Computed values

Compound & Space group & Method & Result & experiment \\
\hline
Zn5Ni2O9 & I41/acd & r2SCAN+U & computed E_g^dir 1.13 eV & - \\
ordered Mg0.25Zn0.75O & P63mc & HSE06 & computed E_g^dir 3.20 eV & Mg0.25Zn0.75O (alloy, wurtzite, P63mc): band gap 3.8 eV (film, 300 K, optical absorption) \\
Hf2Ti3GeO12 & Pc & HSE06 & computed E_g^dir 4.81 eV & - \\
BaSrAuAs & F-43m & HSE06 & computed E_g^dir 1.25 eV & - \\
SrW6Br6Cl8 & R-3 & HSE06 & computed E_g^dir 4.30 eV; computed fundamental gap including spin–orbit effects 4.08 eV & - \\
In3Al2BiSb4 & R3m & r2SCAN+rVV10 & computed E_g^dir 0.34 eV & - \\
Ba4Nb2O9 & P321 & HSE06 & computed E_g^dir 5.25 eV & - \\
ordered Ge0.75Si0.25S2 & I-4 & optB86b-vdW & computed E_g^dir 2.14 eV & - \\
cadmium metasilicate & P21/c & HSE06 & computed E_g^dir 4.49 eV & band gap 5.1 eV (powder, 10 K, synchrotron UV-VUV luminescence excitation edge) \\
Ba2ZrSbO6 & R3 & HSE06 & computed E_g^dir 3.29 eV; computed fundamental gap including spin–orbit effects 3.13 eV & - \\
La2MgB2O7 & P-421m & HSE06 & computed E_g^dir 6.52 eV; computed fundamental gap including spin–orbit effects 6.48 eV; density ρ 5.10 g/cm³; formation energy with respect to competing phases 48 meV/atom & - \\
ilmenite-type magnesium metagermanate & - & HSE06 & computed E_g^dir 6.08 eV & MgGeO3 (Pbca): optical gap 5.68 eV (polycrystal, 295 K, diffuse reflectance) \\
K4Ga3AlO8 & Pca21 & HSE06 & computed E_g^dir 5.17 eV & - \\
AgZn2AlSe4 & I-4 & HSE06+D3 & computed E_g^dir 2.22 eV; density ρ 5.27 g/cm³; formation energy with respect to competing phases 20 meV/atom & - \\
strontium orthosilicate & C2/c & HSE06 & computed E_g^dir 5.81 eV & - \\
CdAu2SnS4 & P-1 & HSEsol & computed E_g^dir 1.56 eV; density ρ 6.74 g/cm³; formation energy with respect to competing phases 33 meV/atom & - \\
Ca3HfSn2N6 & P-3m1 & r2SCAN+rVV10 & computed E_g^dir 2.16 eV & - \\
orthorhombic germanium monosulfide & - & HSE06 & computed E_g^dir 0.77 eV & smallest direct gap 1.59 eV (single crystal, 295 K, photoreflectance) \\
NaAlTe2 & C2/c & HSE06 & computed E_g^dir 2.45 eV & - \\
lead perrhenate & P-3 & HSE06 & computed E_g^dir 4.92 eV & - \\
orthorhombic magnesium germanium nitride & Pna21 & HSE06 & computed E_g^dir 4.14 eV; computed fundamental gap including spin–orbit effects 4.14 eV & MgGeN2 (Pna21): band gap 4.28 eV (film, optical transmittance) \\
SiTeSe & C2/m & HSE06 & computed E_g^dir 1.75 eV; computed fundamental gap including spin–orbit effects 1.52 eV & - \\
RbMn4O8 & Cm & HSE06 & computed E_g^dir 2.20 eV & - \\
PtZr2Se6 & P-31m & HSE06 & computed E_g^dir 1.43 eV & - \\
MgCdP4 & Pc & HSE06 & computed E_g^dir 2.40 eV & - \\
scandium metaphosphate & Cc & HSE06 & computed E_g^dir 7.41 eV & - \\
TlBaLaSi3O9 & P-1 & HSE06 & computed E_g^dir 5.46 eV; computed fundamental gap including spin–orbit effects 5.16 eV & - \\
GaMoO3 & P63/mmc & r2SCAN+U & computed E_g^dir 2.30 eV & - \\
Cu6Cd3Sb4Se12 & R3 & HSE06 & computed E_g^dir 0.95 eV; computed fundamental gap including spin–orbit effects 0.86 eV & - \\
YSi3O2 & P-3m1 & HSE06 & computed E_g^dir 1.53 eV & - \\
ferric arsenate & P2/c & r2SCAN+U & computed E_g^dir 2.17 eV & - \\
Hf2ZrN4 & Cmcm & HSE06 & computed E_g^dir 1.01 eV; density ρ 10.03 g/cm³; formation energy with respect to competing phases 7 meV/atom & - \\